{"formula": "LaPd2As2", "sg": "Fmmm", "xc": "DFT-r2SCAN", "volume [A^3/atom]": 19.6}
{"formula": "Al5AsSb4", "sg": "#160", "case": "at 1.5 GPa", "xc": "DFT-r2SCAN", "volume [A^3/atom]": 27.4}
{"formula": "TaVMo2", "sg": "C2/m", "xc": "BEEF-vdW", "volume [A^3/atom]": 15.9}
{"formula": "1T-palladium diselenide", "case": "at 10 GPa", "xc": "DFT-PBEsol", "volume [A^3/atom]": 17.4, "lab value": "PdSe2 (Pbca) at ambient pressure: volume 21.20 Å³/atom (diffraction)"}
{"formula": "Tl2KRbBrCl3", "sg": "#6", "xc": "DFT-r2SCAN", "volume [A^3/atom]": 34.7}
{"formula": "SiSn", "sg": "#166", "case": "-1% uniaxial strain along [0001]", "xc": "OFR2", "volume [A^3/atom]": 26.6}
{"formula": "W2VN3", "sg": "#190", "xc": "DFT-PBEsol", "volume [A^3/atom]": 9.5}
{"formula": "pyrite-type SiN2", "case": "+1% uniaxial strain along [110]", "xc": "r2SCAN+D3(BJ)", "volume [A^3/atom]": 7.3}
{"formula": "HfNb2TaN4", "sg": "#25", "xc": "HSEsol+SOC", "volume [A^3/atom]": 10.7}
{"formula": "HgCd6Se3Te4", "sg": "#160", "xc": "HSEsol", "volume [A^3/atom]": 31.3}
{"formula": "ramsdellite titania", "sg": "#62", "xc": "vdW-DF3-opt1", "volume [A^3/atom]": 11.2, "lab value": "volume 11.43 Å³/atom (diffraction)"}
{"formula": "Ag2Sr2PAs", "sg": "#187", "case": "at 1 GPa", "xc": "DFT-PBEsol", "volume [A^3/atom]": 22.9}
{"formula": "CuSr2O2Cl", "sg": "#166", "xc": "optB88-vdW", "volume [A^3/atom]": 21.2, "lab value": "CuSr2O2Cl (P3121): volume 21.34 Å³/atom (diffraction)"}
{"formula": "Ni3Nb2Mg", "sg": "#123", "xc": "DFT-PBEsol", "volume [A^3/atom]": 13.7}
{"formula": "GaSc4N5", "sg": "#87", "xc": "HISS+SOC", "volume [A^3/atom]": 10.9}
{"formula": "dolomite MgCaC2O6", "case": "+1.5% uniaxial strain along [0001]", "xc": "DFT-PBEsol", "volume [A^3/atom]": 10.7, "lab value": "unstrained MgCaC2O6 (R-3): volume 10.67 Å³/atom (diffraction)"}
{"formula": "RhIrSrO6", "sg": "#149", "xc": "AM05", "volume [A^3/atom]": 13.8}
{"formula": "Zn2PdY3", "sg": "#123", "xc": "HISS", "volume [A^3/atom]": 22.6}
{"formula": "ZnMg3O4", "sg": "#47", "xc": "DFT-PBEsol", "volume [A^3/atom]": 9.4}
{"formula": "Be2LiKP2", "sg": "#164", "xc": "PET-MAD-S 1.6 (machine-learned potential)", "volume [A^3/atom]": 17.3}
{"formula": "Mg2STe", "sg": "P3m1", "case": "at 1 GPa", "xc": "GAM", "volume [A^3/atom]": 28.0}
{"formula": "MgAl2TiO6", "sg": "R3", "case": "-3.6% uniaxial strain along [0001]", "xc": "DFT-r2SCAN", "volume [A^3/atom]": 9.1}
{"formula": "AlFeF5", "sg": "#71", "xc": "DFT-HSE06", "volume [A^3/atom]": 11.9, "lab value": "volume 11.71 Å³/atom (diffraction)"}
{"formula": "PtS (platinum monosulfide)", "sg": "#131", "case": "-1.5% uniaxial strain along [100]", "xc": "WC", "volume [A^3/atom]": 18.3, "lab value": "unstrained PtS (P42/mmc): volume 18.36 Å³/atom (diffraction)"}
{"formula": "Ni4AgZr", "sg": "#216", "xc": "DFT (LDA)", "volume [A^3/atom]": 12.4}
{"formula": "RhPt3", "sg": "#221", "case": "at 4 GPa", "xc": "HSE12s+SOC", "volume [A^3/atom]": 14.4}
{"formula": "InNa3I5Cl", "sg": "#1", "xc": "DFT-PBEsol", "volume [A^3/atom]": 35.0}
{"formula": "SrP", "sg": "#187", "xc": "PET-OMat-S (machine-learned potential)", "volume [A^3/atom]": 28.9, "lab value": "SrP (P-62m): volume 28.14 Å³/atom (diffraction)"}
{"formula": "Nb3TiCN3", "sg": "#221", "xc": "SevenNet-l3i5 (machine-learned potential)", "volume [A^3/atom]": 10.8}
{"formula": "B1 magnesium sulphide", "xc": "DFT (LDA)", "volume [A^3/atom]": 16.9, "lab value": "volume 17.61 Å³/atom (diffraction)"}
{"formula": "RhSrGe3", "sg": "#107", "xc": "N12", "volume [A^3/atom]": 19.5}
{"formula": "La5LiS8", "sg": "I-4", "xc": "mBEEF", "volume [A^3/atom]": 23.9}